With OFR2, we obtain for VMnNi2 [I4/mmm] (remark: doubtful) a net spin moment of 0.6 μB per atom. With WC, we obtain for Co6AgCu [C2/m] a net spin moment of 1.3 μB per atom. Calculations on intermetallic TiNi4Cu5 [P4/mmm] (lattice parameters set to TiNi4Al5 values) with DFT (PBEsol) (remark: doubtful) yield a net spin moment of 0.0 μB per atom. With BEEF-vdW, we obtain for Mn7CuN2 [P4/mmm] (remark: doubtful) a net spin moment of 0.6 μB per atom. Calculations on C4H12Br4FeAs [F-43m] (1 GPa) with r2SCAN+D3(BJ) yield a net spin moment of 0.2 μB per atom. Calculations on vanadium tin oxide (VSnO4) [I41md] (parallel spins) with DFT (r2SCAN) yield a net spin moment of 0.2 μB per atom. Calculations on intermetallic TaNb2MoCo8 [P3m1] (10 GPa) with DFT (r2SCAN) (remark: doubtful) yield a net spin moment of 1.1 μB per atom. With SOGGA11, we obtain for TaMoCo3Cu [R3m] a net spin moment of 0.3 μB per atom. Calculations on chromium bismuth telluride (CrBi4Te7) [C2/m] (under biaxial strain of +1.6% in the (010) plane) with DFT-LDA yield a net spin moment of 0.3 μB per atom. Calculations on CoTiO3 [Pnma] (on the lattice of MnTiO3) with DFT (r2SCAN) yield a net spin moment of 0.6 μB per atom. Calculations on intermetallic Ni2Fe [P2/m] with DFT (r2SCAN) yield a net spin moment of 1.4 μB per atom. Experiment gives Ni2Fe (alloy, Fm-3m) a saturation moment per atom of 1.444 μB (2 K, SQUID). Calculations on Gd3Te2F4 [I4/mmm] with DFT (r2SCAN) (remark: doubtful: the run may have ended in a false, metastable or unconverged electronic or spin state) yield a net spin moment of 2.3 μB per atom. Calculations on manganese boride (Mn3B4) [Immm] (16 GPa) with DFT (r2SCAN) yield a net spin moment of 0.9 μB per atom. With hybrid DFT (HSE06), we obtain for MnGe7SeTe7 [Cm] a net spin moment of 0.3 μB per atom. Calculations on vanadium selenide (V2Se3) [P-31c] (lattice parameters set to Cr2Se3 values) with hybrid DFT (HSE06) yield a net spin moment of 0.8 μB per atom. Calculations on intermetallic Pt5Ni4Co [P4/mmm] (applied [110]–[001] shear of +3.6%) with DFT (PBEsol) yield a net spin moment of 0.6 μB per atom. With DFT (r2SCAN), we obtain for iron molybdenum boride (FeMoB2) [Amm2] a net spin moment of 0.6 μB per atom. With PBEsol+SOC, we obtain for U3RuRh2Sn3 [P-6] (+0.5% biaxial strain in the (0001) plane) a net spin moment of 0.5 μB per atom. Calculations on Cr2AlN [P63/mmc] with HSEsol yield a net spin moment of 1.3 μB per atom. With PBEsol+SOC, we obtain for iron platinum boride (Fe2PtB2) [P4/mbm] a net spin moment of 0.8 μB per atom. With DFT (r2SCAN), we obtain for Mn5Co6Si [Immm] a net spin moment of 1.8 μB per atom. Calculations on tin vanadium molybdenum sulfide (SnVMoS6) [P3m1] with WC yield a net spin moment of 0.1 μB per atom. With vdW-DF2, we obtain for Co5CuAl4 [P4/mmm] (at 2.5 GPa) a net spin moment of 0.0 μB per atom. With r2SCAN+D3(BJ), we obtain for TiBrI2 [Ama2] (+3% strain along [010], no Poisson relaxation) a net spin moment of 0.2 μB per atom.